| formula | symmetry | theory | result | experimental value |
|---|---|---|---|---|
| MgNb6Zr3 | P4/mmm, #123 | r²SCAN | calculated density 7.11 g/cm³; E_compound − E_competing phases 56 meV/atom; energy of cohesion 5.68 eV/atom; DOS at E_F 1.35 per eV per atom | - |
| Ir2Lu | R-3m, #166 | GGA-PBE | average volume per atom 18 Å^3/atom | Ir2Lu (Fd-3m): volume 17.18 Å³/atom (diffraction) |